First-principles data

Within PET-OMat-S (machine-learned potential), Ni₅Pt₄Fe₂Mn (Pmm2, no. 25) (+3% [100] uniaxial strain, lateral dimensions fixed) is found to have a ΔE vs. the undeformed cell of 5.891 meV/atom and a stress along the uniaxial loading direction (positive for tension) of 5.301 GPa.

Within GGA-PBEsol, Al₈Cu₃Pt (C222, no. 21) (under biaxial strain of -2% in the (100) plane) is found to have a distance from Cu to its farthest first-shell neighbor of 2.582 Å and an ε⊥ (normal to the (100) plane) of 1.742 %.

Y2Ru3Ni (R-3m) was studied in GGA-PBEsol, where its electronic DOS in a window of about ±0.2 eV centered on the Fermi energy equals 0.723 states/eV per atom.

Within SevenNet-0 (machine-learned potential), NaBiO3 (R3c) (started as Cc) is found to have a ΔEf of -1.14 eV/atom.

InScO3 (Pm-3m) was studied in GGA-PBE, where its lowest ω_opt(Γ) (< 0 if imaginary) equals -298.5 1/cm.

VN (I4/mmm, no. 139) was studied in HSEsol, where its maximum site-projected spin moment equals 1.245 μ_B.

Within GGA-PBE, HfN (P-6m2) is found to have an electronic DOS in a window of about ±0.2 eV centered on the Fermi energy of 0.751 states/eV per atom and a Fermi velocity averaged over the Fermi surface of 3.470 10⁵ m/s.

Ni₉Fe₂Mn (P4/mmm, no. 123) was studied in RPBE, where its electronic DOS in a window of about ±0.4 eV centered on the Fermi energy equals 0.753 states/eV per atom, its spin polarization near the Fermi level equals -38.06 % and its maximum site-projected spin moment equals 3.174 μ_B.

LiC (Immm) (-1.2% biaxial strain in the (001) plane) was studied in GGA-PBEsol, where its calculated smallest valence-to-conduction band gap at the same k-point equals 3.310 eV.

Within PET-MAD-S 1.6 (machine-learned potential), Ti₈CN₃ (C222, no. 21) (under biaxial strain of +3.6% in the (001) plane) is found to have an average volume per atom of 13.3 Å³ per atom.

ScYN₂ (P4/mmm, no. 123) was studied in LDA (remark: without LO-TO splitting), where its highest Γ-point phonon frequency equals 537 1/cm.

GeSiO₄ (P4̄2₁m, no. 113) was studied in GW (G₀W₀@PBE), where its calculated electronic band gap equals 4.97 eV.

Within GGA-PBEsol, TiCdH₃F₃ (Pmmm, no. 47) (uniaxial strain ∥ [010]: +2.4%) is found to have a cell parameter a of 3.635 Å, a lattice constant b of 3.911 Å, a c-axis lattice parameter of 8.626 Å, a density ρ of 2.983 g/cm³, an average nearest-neighbour interatomic distance of 1.853 Å and a distance from cadmium to the closest atom in its first coordination shell of 1.817 Å.

Within GGA-PBE, CuInO2 (R3m) is found to have an average volume per atom of 14.3 Å³ per atom. Measurements on CuInO2 (R-3m) find a volume of 13.60 Å³/atom (diffraction).

Within GGA-PBE, Nb₂AsP (Imm2, no. 44) is found to have a cell parameter a of 3.401 Å, a lattice constant b of 10.27 Å, a c-axis lattice parameter of 11.59 Å, a density ρ of 7.179 g/cm³, an average nearest-neighbour interatomic distance of 2.573 Å and a distance from arsenic to the closest atom in its first coordination shell of 2.574 Å.

Within GGA-PBEsol, PbSi₅N₈ (R3̄m, no. 166) is found to have a calculated smallest valence-to-conduction band gap at the same k-point of 1.049 eV.

ZnGeN₂ (R3m, no. 160) (uniaxial strain ∥ [0001]: -1%) was studied in GGA-PBEsol, where its cell parameter a equals 3.190 Å, its c-axis lattice parameter equals 15.60 Å, its density ρ equals 6.016 g/cm³, its average nearest-neighbour interatomic distance equals 1.870 Å, its distance from zinc to the closest atom in its first coordination shell equals 1.956 Å and its distance from Zn to its farthest first-shell neighbor equals 2.063 Å.

KGeI3 (R3m) was studied in LDA, where its average volume per atom equals 37.7 Å³ per atom.

Al₂Ga₆NP₇ (Pm, no. 6) was studied in GGA-PBE, where its calculated smallest valence-to-conduction band gap at the same k-point equals 0.754 eV.

Within GGA-PBE, wurtzite AlP (P63mc) (on the lattice of GaP) is found to have a static dielectric constant ε0 of 10.4. In experiments on unstrained AlP (F-43m), the static permittivity is 9.8 (300 K).

Within PBE+D3, BeLiAs (P4/nmm, no. 129) (under biaxial strain of +2.25% in the (110) plane) (remark: doubtful; without LO-TO splitting) is found to have a highest Γ-point phonon frequency of 713 1/cm.

Within SevenNet-l3i5 (machine-learned potential), FeS (P-62c) (remark: doubtful: it includes the strain energy of another functional's geometry) is found to have a ΔEf of -0.28 eV/atom. Experiment gives FeS (α, P-62c) a formation enthalpy of -95.06 kJ/mol, or -0.4926 eV/atom (298.15 K).

Cs2SeBr6 (Fm-3m) (-0.5% biaxial strain in the (001) plane) was studied in GGA-PBEsol, where its lowest ω_opt(Γ) (< 0 if imaginary) equals 37.27 1/cm, its average high-frequency dielectric constant equals 4.542, its long-wavelength index of refraction (isotropic average) equals 2.131 and its optical birefringence (extraordinary minus ordinary) equals -0.004.

Cs₂IBr (P4/mmm, no. 123) was studied in r2SCAN+D4, where its average volume per atom equals 44.0 Å³ per atom.

MoTa₂NbC₄ (Cmm2, no. 35) was studied in LDA, where its ΔEf equals -0.28 eV/atom.

Within HSE06@PBE, zinc-blende GaP is found to have a calculated electronic band gap of 2.27 eV. In the lab, it shows a band gap of 2.24 eV (p-type).

Al₃Nb₂C₄ (P6₃/mmc, no. 194) was studied in LDA, where its electronic DOS in a window of about ±0.4 eV centered on the Fermi energy equals 0.151 states/eV per atom.

An atomically thin sheet of In₂BiSbTe₆ (uniaxial Δa/a0 = +1%, with a the shortest lattice vector) was studied in GGA-PBE, where its cell parameter a equals 4.380 Å, its lattice constant b equals 7.440 Å, its average nearest-neighbour interatomic distance equals 2.998 Å, its thickness t measured between outermost atomic centres equals 7.284 Å, its distance from antimony to the closest atom in its first coordination shell equals 2.951 Å and its distance from Sb to its farthest first-shell neighbor equals 3.266 Å.

Ti₃SiO₈ (C2, no. 5) was studied in GGA-PBEsol, where its density ρ equals 1.881 g/cm³, its average nearest-neighbour interatomic distance equals 1.726 Å, its cell parameter a equals 8.075 Å, its lattice constant b equals 8.088 Å, its c-axis lattice parameter equals 8.101 Å and its angle β between the conventional lattice vectors a and c equals 90.05 degrees.

Within GGA-PBEsol, Ni4Cu3Al7 (P3m1) is found to have a magnetic moment per atom of 0.10 Bohr magnetons per atom.

Within r²SCAN, In2GaAs3 (P3m1) is found to have an elastic stiffness constant C44 of 29.06 GPa, a νH of 0.273, a Vickers hardness HV from an empirical formula of 4.933 GPa, an isotropic aggregate VP of 4.378 km s⁻¹, a transverse wave speed cT in a polycrystalline solid of 2.448 km s⁻¹ and a Debye temperature (elastic) of 271.8 K.

Zr₂Pb₄Sb₂O₁₃ (Imm2, no. 44) (under 9 GPa pressure) was studied in PET-MAD-S 1.6 (machine-learned potential), where its average volume per atom equals 13.7 Å³ per atom.